When TaTiRh6 (Fm-3m) is calculated with GGA-PBEsol, the bulk modulus is 278 GPa.

We ran GGA-PBEsol on tetragonal AlIn2P2As (I-4m2) and found that its bulk modulus is 69 GPa.

When cubic strontium chloride is calculated with GGA-PBEsol, the bulk modulus is 38 GPa. Experimentally, it has a bulk modulus of 36.2 GPa.

We ran GGA-PBEsol on D022 TaAl3 (I4/mmm) and found that its bulk modulus is 139 GPa.

We ran GGA-PBE on cubic boron arsenide (F-43m) and found that its bulk modulus is 132 GPa. Experimentally, it has a bulk modulus of 148 GPa (zinc blende).

When B2 PdMg is calculated with GGA-PBE, the bulk modulus is 95 GPa.

When tetragonal VZr2CN2 (I4mm) is calculated with GGA-PBEsol (remark: doubtful), the bulk modulus is 261 GPa.

We ran GGA-PBEsol on rhombohedral YKS2 (R-3m) (+1.5% biaxial strain in the (0001) plane) and found that its bulk modulus is 44 GPa.